With HSE06, we obtain for CaAu2P4 (space group Fddd) a theoretical Eg^dir of 1.00 eV, a theoretical band gap with SOC of 0.43 eV and a theoretical direct gap Eg,dir with spin-orbit coupling included of 1.03 eV.
Calculations on PbSeO4 (space group I41/a) with r2SCAN yield a theoretical Eg^dir of 3.73 eV and a theoretical band gap with SOC of 3.28 eV. Measurements on PbSeO4 (P21/c) find a band gap of 4.3 eV (powder, diffuse reflectance).
Calculations on La3FeSiS7 (space group P6_3) with r2SCAN yield a theoretical Eg^dir of 0.40 eV.
With r2SCAN, we obtain for TlBrO4 (space group Pnma) a theoretical Eg^dir of 3.93 eV and a theoretical band gap with SOC of 3.76 eV.
Calculations on Na4PuO5 (space group I4/m) with HSE06 yield a theoretical Eg^dir of 2.85 eV.
Calculations on Tl2PaBr4Cl2 (space group C2/m) with HSE06 yield a theoretical Eg^dir of 2.80 eV.
With HSE06, we obtain for Sr2CoIrO6 (space group P-1) a theoretical Eg^dir of 1.36 eV.
Calculations on Ca6AsP2I3 (space group C2/m) with HSE06 yield a theoretical Eg^dir of 2.62 eV, a theoretical band gap with SOC of 2.23 eV and a theoretical direct gap Eg,dir with spin-orbit coupling included of 2.59 eV.